crystal	symmetry	case	lab value	method	remark	result
Si-I	-	-	volume = 20.02 Å³/atom (298 K, diffraction)	N12	-	V/N 19 Å3/atom
Hf<sub>2</sub>Sn<sub>2</sub>S<sub>3</sub>Se<sub>5</sub>	P3m1	neutral tin on the hafnium site (Sn<sub>Hf</sub>) (site 1 of 2), 36-atom supercell	-	rSCAN	-	theoretical largest spacing between adjacent energy levels near the Fermi level 0.254 eV; theoretical HOMO-LUMO gap 0.254 eV
V<sub>2</sub>CrMn(110)	Fm-3m	8.1-Å-thick slab	-	DFT-LDA	-	work function 5.0 eV
Hf<sub>2</sub>ZrNi	Pnma	-	-	DFT (PBEsol)	-	enthalpy of formation -0.2 eV per atom
Ba2SrEuPd4Zn4	C2/m	-	-	MACE-MPA-0 (machine-learned potential)	-	enthalpy of formation -0.6 eV per atom
Ca<sub>8</sub>PdAu<sub>5</sub>	I-4	neutral gold-site vacancy (V<sub>Au</sub>) (site 1 of 2), relative to the pure elements, supercell of 28 atoms	-	PET-OMat-S (machine-learned potential)	-	E<sub>f</sub> 1.5 eV
YZr<sub>2</sub>Ga	-	(110) film, thickness ≈ 8 Å, indices referred to the ordered cell, Ta substituted for the outermost Zr	-	rev-vdW-DF2	-	density of electronic states g(E) within roughly 0.2 eV on either side of the Fermi level 1.335 states/eV per atom
Ba2ScTiO6	Fm-3m	-	-	r2SCAN meta-GGA	-	theoretical electronic band gap 0.0 eV
chalcopyrite CuBSe2	I-42d	(110) surface, 7.4 Å film	-	DFT (PBEsol)	-	ionization potential (IP) 5.1 eV
Ti2In3	P4/m	Ta substituting for Ti, 1 in 12	-	r2SCAN meta-GGA	-	substitution energy 0.9 eV
BaSr2Bi2	P-3m1	-	-	DFT (PBEsol)	doubtful	c-axis lattice parameter 7.268 Å
Mg<sub>3</sub>ZnSn<sub>2</sub>O<sub>8</sub>	Imm2	neutral oxygen-site vacancy (V<sub>O</sub>) (next to 1 Mg, 2 Sn and 1 Zn), 28-atom supercell	-	r2SCAN meta-GGA	-	theoretical largest spacing between adjacent energy levels near the Fermi level 1.671 eV; theoretical HOMO-LUMO gap 1.671 eV
Pb<sub>5</sub>HgTe<sub>6</sub>(010)	C2/m	13.5-Å-thick slab	-	r2SCAN meta-GGA	-	ionization potential (IP) 4.8 eV
Ba<sub>2</sub>F<sub>2</sub>BrI	P4mm	-	-	HSE06 hybrid DFT	-	cell length a 4.547 Å; c-axis lattice parameter 8.156 Å
B20 RuGe	P213	In substituting for Ru, 1 in 16	-	r2SCAN meta-GGA	-	theoretical HOMO-LUMO gap 0.000 eV
Sc<sub>6</sub>NiGa<sub>5</sub>(010)	Cmmm	13.9-Å-thick slab	-	DFT (PBEsol)	doubtful: the result may have an error that comes from the set-up or the analysis	work function 3.8 eV
Ni<sub>2</sub>AuCuSn<sub>4</sub>(10-10)	P-3m1	3.5-Å-thick slab	-	r2SCAN meta-GGA	-	work function 4.5 eV
In<sub>8</sub>As<sub>7</sub>Sb	R3	neutral arsenic on the indium site (As<sub>In</sub>) (site 1 of 4), 32-atom supercell	-	r2SCAN meta-GGA	-	average outward movement of the atoms coordinating the defect site -0.088 Å; largest atomic shift in the host crystal 0.355 Å
Pb<sub>3</sub>CdS<sub>4</sub>	Pm-3m	-	-	LAK	doubtful: it includes the strain energy of another functional's geometry	enthalpy of formation -0.7 eV per atom
Ni<sub>3</sub>AuInBi	P3m1	-	-	r2SCAN meta-GGA	-	cell length a 4.444 Å; c-axis lattice parameter 5.462 Å
Mn5Fe	-	(010) film, about 11 Å thick, with Cr for the outermost Mn	-	DFT-LDA	doubtful	work function 5.2 eV
Pb5Ge3O11	P3	Bi substituting for Pb (site 7 of 9), 1 in 15	-	WC	doubtful	net spin magnetic moment per cell 0.498 μ_B; maximum site-projected spin moment 0.011 μ_B
Y<sub>2</sub>InAlN<sub>4</sub>	Pm	lead incorporated on the aluminum sublattice (Pb<sub>Al</sub>), 1 of 4 replaced	-	r2SCAN meta-GGA	-	substitution energy 3.4 eV
Heusler ScPd<sub>2</sub>Al(110)	Fm-3m	4.5-Å-thick slab	-	mBEEF	doubtful: it includes the strain energy of another functional's geometry	E<sub>surf</sub> 1.2 J m⁻²